First-principles data

1. Ge3 Pb1 Si3 Sn1 [No. 6], -1% (001) biaxial strain: DFT-HSE06 E(ε) − E(0) 2.442 meV atom⁻¹, mean biaxial stress (tension positive) -1.585 GPa
2. Au1 Ca1 Ni1 [No. 74]: DFT-HSE06 (remark: doubtful: it includes the strain energy of another functional's geometry) enthalpy of formation -0.38 eV per atom
3. Hf1 N2 S1 Ti1 [No. 107]: LC-ωPBE+SOC min. optical phonon freq. at Γ (imag. as negative) 52.09 cm-1
4. Ba1 I1 In1 O6 [No. 149]: GAM bulk modulus 77 GPa
5. Al3 As2 In1 P2 [No. 160], +1% (0001) biaxial strain: DFT-r2SCAN (remark: without LO-TO splitting) maximum zone-center phonon frequency (no LO-TO splitting) 450 cm-1
6. Ag2 Ge1 La1 Si1 [No. 107], -1.2% (001) biaxial strain: DFT-PBEsol theoretical band-gap energy 0.00 eV
7. Al1 Pd1 Ti1 [No. 194]: DFT-PBEsol DOS within ~0.2 eV of E$_{F}$ 0.714 states/eV per atom
8. Pb4 S1 Se2 Te1 [No. 115]: HISS+SOC theoretical band-gap energy 0.72 eV
9. As1 Br6 Cs2 Na1 [No. 225]: DFT-PBEsol (remark: without LO-TO splitting) maximum zone-center phonon frequency (no LO-TO splitting) 190 cm-1
10. YFCl2 [P63/mmc], on the lattice of YFBr2: PET-MAD-S 1.6+D3(BJ) (machine-learned potential) (remark: without LO-TO splitting) maximum zone-center phonon frequency (no LO-TO splitting) 363 cm-1
11. rhombohedral ScCuO$_{2}$: rSCAN theoretical E$_{g}$ (direct) 2.475 eV [experimental value: optical gap = 3.88 eV (3-layer polytype, powder, UV-vis absorption spectra)]
12. PbCdSTe [R3m]: DFT-PBEsol (remark: without LO-TO splitting) maximum zone-center phonon frequency (no LO-TO splitting) 227 cm-1